DFT results

PBEsol gives CoFe (P2/c) a shortest distance between two atoms of 2.413 Å.
LDA gives the (100) surface plane of ordered Ga₀.₂Al₀.₈P (Imm2) (3.9 Å film) an ionization potential of 6.1 eV.
PET-MAD-S 1.6 (machine-learned potential) gives Li₂HCl (R3̄m) a lowest optical phonon at the zone centre (negative if imaginary) of 178.7 cm⁻¹.
PW91 predicts that the (010) surface plane of ordered Sr₀.₅Ca₀.₅Zn₂P₂ (C2/m) (8.0 Å film) has an electron affinity of 2.3 eV.
PBE gives the (110) surface plane of rock-salt ScN (11.1 Å film) a density of states within about 0.2 eV of the Fermi level of 0.063 states/eV per atom.
PBEsol gives Be2ZnF6 (C222) a volume of 15 Å³/atom.
As measured, bulk CoTe2 (Pnnm) has a band gap of 0 eV (a metal, no gap). PBEsol predicts that the (010) surface of orthorhombic CoTe2 (Pnnm) (6.3 Å film) has a calculated band gap of 0.0 eV.
PBE gives the (101̄0) surface plane of 211 MAX phase V₂AlC (12.6 Å film) a density of states within about 0.2 eV of the Fermi level of 0.751 states/eV per atom.
PBE gives the (101̄0) surface plane of 2H-SiC (5.4 Å film, hydrogen-capped) an electron affinity of 1.6 eV.
r²SCAN predicts that a Nb dopant on a W site (Nb_W) in ordered Hf₀.₅Zr₀.₅W₂ (F4̄3m) (1 in 16) has a density of states within about 0.4 eV of the Fermi level of 0.473 states/eV per atom.
PBE gives TiCoGe (P31m) a magnetic moment of 0.1 μB/atom.
In experiments on bulk PbS (Fm-3m), the band gap is 0.41 eV (powder, diffuse reflectance). r2SCAN+rVV10 predicts that the (110) surface plane of galena (PbS) (Fm3̄m) (10.4 Å film) has a calculated band gap of 0.2 eV.
PBE gives a Zr dopant on a vanadium site (Zr_V) in Ti₂TaVSi₄ (Pmm2) (1 in 4) a substitution energy of -0.3 eV.
PBEsol predicts that a Cl dopant on an O site (Cl_O) (site 3 of 3) in TiRu₃O₈ (Cmmm) (1 in 16) has a lattice constant a of 6.756 Å, a lattice constant b of 6.532 Å, a lattice constant c of 5.862 Å, a mean distance from the doped site to its 3 nearest neighbours of 2.235 Å and a change in volume per atom of 3.777 %.
rSCAN predicts that ordered Si₀.₂₅Ge₁.₇₅Mo (Pm) has a density of states within about 0.4 eV of the Fermi level of 0.121 states/eV per atom.
PBEsol gives a (010) film of CdHg₂Te₃ (about 14 Å thick ({110} on the underlying cubic axes)) an electron affinity of 4.4 eV.